ε-iron monosilicide; DFT (PBEsol) (remark: without LO-TO splitting); highest zone-center phonon 482 cm-1 [experiment: highest zone-centre phonon = 454 cm⁻¹ (cubic B20, single crystal, 4 K, far-infrared reflectivity)]
Ba2Cu6In (P-3m1); DFT (PBEsol) (remark: without LO-TO splitting); highest zone-center phonon 167 cm-1